First-principles data

According to SevenNet-l3i5 (machine-learned potential), InGa4AlSb6 (space group P3m1) has a shear modulus (VRH average) of 16.31 GPa, an E_VRH of 42.05 GPa, a single-crystal elastic constant C11 of 56.18 GPa, a single-crystal elastic constant C12 of 23.15 GPa, a single-crystal elastic constant C13 of 19.05 GPa and a single-crystal elastic constant C33 of 64.50 GPa. According to rigid-ion Morse (force field), MgO5Zr2 (space group Cmcm, No. 63) has a shear modulus (VRH average) of 68.70 GPa and an E_VRH of 180.5 GPa. At the LDA level, delafossite AgAlO2 (space group R-3m, No. 166) shows a shear modulus (VRH average) of 68.74 GPa, an E_VRH of 183.8 GPa, a single-crystal elastic constant C11 of 326.2 GPa, a single-crystal elastic constant C12 of 93.42 GPa and a single-crystal elastic constant C13 of 84.42 GPa. At the PBEsol level, Ce3O8Zr (space group P4/mmm, No. 123) shows a shear modulus (VRH average) of 83.87 GPa, an E_VRH of 221.6 GPa, a single-crystal elastic constant C11 of 317.1 GPa, a single-crystal elastic constant C12 of 187.3 GPa and a single-crystal elastic constant C13 of 113.1 GPa. At the MACE-MPA-0 (machine-learned potential) level, MnSe2Zn (space group P-6m2, No. 187) shows a shear modulus (VRH average) of 12.72 GPa, an E_VRH of 35.23 GPa, a single-crystal elastic constant C11 of 77.41 GPa, a single-crystal elastic constant C12 of 65.78 GPa, a single-crystal elastic constant C13 of 31.90 GPa and a single-crystal elastic constant C33 of 62.38 GPa. At the PBEsol level, rock-salt GeS (at a pressure of 2 GPa) shows a shear modulus (VRH average) of 57.25 GPa, an E_VRH of 139.0 GPa, a single-crystal elastic constant C11 of 225.4 GPa, a single-crystal elastic constant C12 of 8.91 GPa and a single-crystal elastic constant C44 of 36.29 GPa. When ZnS (P63mc) is measured, the shear modulus is 33.3 GPa (single crystal), the Young's modulus is 87.3 GPa (single crystal), the C11 is 131.2 GPa, the C12 is 66.3 GPa and the C13 is 50.9 GPa. At the PBE+D3 level, wurtzite ZnS (space group P63mc) shows a shear modulus (VRH average) of 34.07 GPa, an E_VRH of 89.35 GPa, a single-crystal elastic constant C11 of 127.0 GPa, a single-crystal elastic constant C12 of 60.29 GPa and a single-crystal elastic constant C13 of 46.31 GPa. According to SevenNet-l3i5 (machine-learned potential), B2Ir3Zr (space group P6/mmm, No. 191) has a shear modulus (VRH average) of 76.92 GPa, an E_VRH of 211.1 GPa, a single-crystal elastic constant C11 of 377.5 GPa, a single-crystal elastic constant C12 of 202.2 GPa, a single-crystal elastic constant C13 of 252.6 GPa and a single-crystal elastic constant C33 of 311.7 GPa. As measured, Ni (Fm-3m) has a shear modulus of 80 GPa, a Young's modulus of 207 GPa (fcc, average), a C11 of 245 GPa (fcc), a C12 of 147.3 GPa (fcc) and a C44 of 124.7 GPa (fcc). According to PET-OMat-S (machine-learned potential), Ni has a shear modulus (VRH average) of 93.11 GPa, an E_VRH of 242.8 GPa, a single-crystal elastic constant C11 of 283.6 GPa, a single-crystal elastic constant C12 of 168.2 GPa and a single-crystal elastic constant C44 of 128.3 GPa. At the MACE-MPA-0 (machine-learned potential) level, Ge4Si4VW3 (space group Imm2, No. 44) shows a shear modulus (VRH average) of 143.2 GPa, an E_VRH of 343.4 GPa, a ν_H of 0.199, an isotropic aggregate V_P of 6.237 km s⁻¹, a transverse wave speed c_T in a polycrystalline solid of 3.825 km s⁻¹ and a Θ_D (elastic) of 519.0 K. According to PET-OMat-S (machine-learned potential), BiCu3P (space group Pmm2, No. 25) has a shear modulus (VRH average) of 18.91 GPa and an E_VRH of 51.71 GPa. According to SevenNet-l3i5 (machine-learned potential), AsPb2S6Ta (space group C2/m, No. 12) has a shear modulus (VRH average) of 15.93 GPa, an E_VRH of 43.99 GPa, a ν_H of 0.380, an isotropic aggregate V_P of 3.681 km s⁻¹, a transverse wave speed c_T in a polycrystalline solid of 1.617 km s⁻¹ and a Θ_D (elastic) of 189.8 K. At the SevenNet-0 (machine-learned potential) level, Cs3F6Yb (space group Fm-3m, No. 225) (remark: doubtful: the cell is unstable against strain in DFT) shows a shear modulus (VRH average) of 8.52 GPa, an E_VRH of 22.99 GPa, a single-crystal elastic constant C11 of 56.54 GPa, a single-crystal elastic constant C12 of 9.96 GPa, a single-crystal elastic constant C44 of 3.66 GPa and a ν_H of 0.350. At the LDA level, ilmenite KO3Sb shows a shear modulus (VRH average) of 36.41 GPa, an E_VRH of 94.73 GPa, a single-crystal elastic constant C11 of 176.8 GPa, a single-crystal elastic constant C12 of 85.71 GPa and a single-crystal elastic constant C13 of 34.69 GPa. According to PBE+D3(BJ), BiPSeTe2 (space group R3m, No. 160) has a shear modulus (VRH average) of 28.79 GPa, an E_VRH of 70.55 GPa, a single-crystal elastic constant C11 of 96.50 GPa, a single-crystal elastic constant C12 of 19.88 GPa, a single-crystal elastic constant C13 of 28.55 GPa and a single-crystal elastic constant C33 of 51.05 GPa. At the PET-OMat-S (machine-learned potential) level, C5Nb3Ta2 (space group P-6m2, No. 187) shows a shear modulus (VRH average) of 98.48 GPa, an E_VRH of 263.5 GPa, a single-crystal elastic constant C11 of 433.1 GPa, a single-crystal elastic constant C12 of 179.4 GPa, a single-crystal elastic constant C13 of 157.4 GPa and a single-crystal elastic constant C33 of 602.0 GPa. At the r2SCAN+rVV10 level, MoS2Te2W (space group P-6m2, No. 187) shows a shear modulus (VRH average) of 33.84 GPa, an E_VRH of 82.78 GPa, a single-crystal elastic constant C11 of 176.3 GPa, a single-crystal elastic constant C12 of 55.49 GPa, a single-crystal elastic constant C13 of 10.77 GPa and a single-crystal elastic constant C33 of 47.62 GPa. According to MACE-MPA-0 (machine-learned potential), AgMo5 (space group P2/m, No. 10) has a shear modulus (VRH average) of 73.10 GPa and an E_VRH of 198.2 GPa. At the MACE-MPA-0 (machine-learned potential) level, GePd4V (space group P-6m2, No. 187) shows a shear modulus (VRH average) of 28.40 GPa, an E_VRH of 80.17 GPa, a single-crystal elastic constant C11 of 206.9 GPa, a single-crystal elastic constant C12 of 163.4 GPa, a single-crystal elastic constant C13 of 96.29 GPa and a single-crystal elastic constant C33 of 236.6 GPa. According to MACE-MPA-0 (machine-learned potential), HfMoSe2Te2 (space group P2/m, No. 10) has a shear modulus (VRH average) of 17.90 GPa, an E_VRH of 44.06 GPa, a ν_H of 0.231, an isotropic aggregate V_P of 2.638 km s⁻¹, a transverse wave speed c_T in a polycrystalline solid of 1.560 km s⁻¹ and a Θ_D (elastic) of 174.0 K. At the PET-MAD-S 1.6+D3(BJ) (machine-learned potential) level, S3Sb2 (space group R-3m, No. 166) shows a shear modulus (VRH average) of 20.08 GPa, an E_VRH of 51.74 GPa, a single-crystal elastic constant C11 of 84.15 GPa, a single-crystal elastic constant C12 of 34.53 GPa, a single-crystal elastic constant C13 of 25.87 GPa and a single-crystal elastic constant C33 of 46.18 GPa. At the GFN1-xTB (tight binding) level, AlB3N2P2 (space group P3m1, No. 156) shows a shear modulus (VRH average) of 97.96 GPa, an E_VRH of 247.3 GPa, a single-crystal elastic constant C11 of 299.1 GPa, a single-crystal elastic constant C12 of 132.7 GPa, a single-crystal elastic constant C13 of 74.44 GPa and a single-crystal elastic constant C33 of 399.6 GPa. At the PET-OMat-S (machine-learned potential) level, AlCsO2 (space group Fd-3m, No. 227) shows a shear modulus (VRH average) of 45.93 GPa, an E_VRH of 117.1 GPa, a single-crystal elastic constant C11 of 116.6 GPa, a single-crystal elastic constant C12 of 71.61 GPa, a single-crystal elastic constant C44 of 73.75 GPa and a ν_H of 0.275. At the GFN1-xTB (tight binding) level, HfSi4C5 (space group P3m1) shows a shear modulus (VRH average) of 47.26 GPa, an E_VRH of 129.8 GPa, a single-crystal elastic constant C11 of 331.4 GPa, a single-crystal elastic constant C12 of 106.0 GPa and a single-crystal elastic constant C13 of 78.70 GPa. At the PET-OMat-S (machine-learned potential) level, AgAl3Cu (space group P2/m, No. 10) shows a shear modulus (VRH average) of 30.43 GPa and an E_VRH of 81.42 GPa. In experiments on C (diamond, Fd-3m), the shear modulus is 536 GPa (treated as isotropic solid) and the Young's modulus is 1000 GPa. At the r²SCAN level, lonsdaleite (C) (space group P6_3/mmc, No. 194) shows a shear modulus (VRH average) of 555.4 GPa, an E_VRH of 1181 GPa, a single-crystal elastic constant C11 of 1246 GPa, a single-crystal elastic constant C12 of 93.68 GPa and a single-crystal elastic constant C13 of 7.51 GPa. At the PET-OMat-S+D3(BJ) (machine-learned potential) level, IMgScSe2 (space group P2/m, No. 10) (in the MgAlSe2I lattice) shows a shear modulus (VRH average) of 15.54 GPa, an E_VRH of 40.46 GPa, a ν_H of 0.302, an isotropic aggregate V_P of 3.530 km s⁻¹, a transverse wave speed c_T in a polycrystalline solid of 1.880 km s⁻¹ and a Θ_D (elastic) of 209.1 K. As measured, Se (P3221) has a shear modulus of 9.2 GPa (trigonal, isotropic value for single-crystal data), a Young's modulus of 23.4 GPa (hexagonal, isotropic average of single-crystal elastic constants, ultrasonics), a C11 of 19.8 GPa (at room temperature, on a single crystal), a C12 of 7.3 GPa (trigonal, single crystal, 298 K) and a C13 of 20.2 GPa (at room temperature, on a single crystal). According to r²SCAN, trigonal Se (space group P3221) has a shear modulus (VRH average) of 7.74 GPa, an E_VRH of 19.65 GPa, a single-crystal elastic constant C11 of 13.45 GPa, a single-crystal elastic constant C12 of 5.39 GPa and a single-crystal elastic constant C13 of 13.80 GPa. According to rigid-ion Morse (force field), GeO4Zr (space group P2_12_12, No. 18) has a shear modulus (VRH average) of 121.4 GPa and an E_VRH of 314.9 GPa. According to SevenNet-l3i5 (machine-learned potential), TiHfGe2Si2 (space group C2) has a shear modulus (VRH average) of 64.41 GPa and an E_VRH of 161.3 GPa. Experiment gives SnO2 (P42/mnm) a shear modulus of 101.8 GPa (single crystal, average of measured elastic constants), a Young's modulus of 236 GPa (298 K), a C11 of 261.7 GPa (single crystal), a C12 of 177.2 GPa (cassiterite (rutile structure), 298 K), a C13 of 155.5 GPa (single crystal) and a C33 of 449.6 GPa (single crystal). According to LDA, rutile SnO2 (space group P42/mnm) has a shear modulus (VRH average) of 91.58 GPa, an E_VRH of 239.4 GPa, a single-crystal elastic constant C11 of 246.8 GPa, a single-crystal elastic constant C12 of 180.1 GPa, a single-crystal elastic constant C13 of 154.8 GPa and a single-crystal elastic constant C33 of 428.4 GPa. At the PET-OMat-S (machine-learned potential) level, Lu3AsSe3 (space group R3m) shows a shear modulus (VRH average) of 26.65 GPa, an E_VRH of 67.95 GPa, a single-crystal elastic constant C11 of 97.12 GPa, a single-crystal elastic constant C12 of 26.25 GPa, a single-crystal elastic constant C13 of 36.59 GPa and a single-crystal elastic constant C33 of 64.11 GPa.